First-principles data

formula; space group; theory; volume [Å^3/atom]; lab value
YCI; C2/m; r2SCAN+rVV10; 24.6; volume 24.03 Å³/atom (diffraction)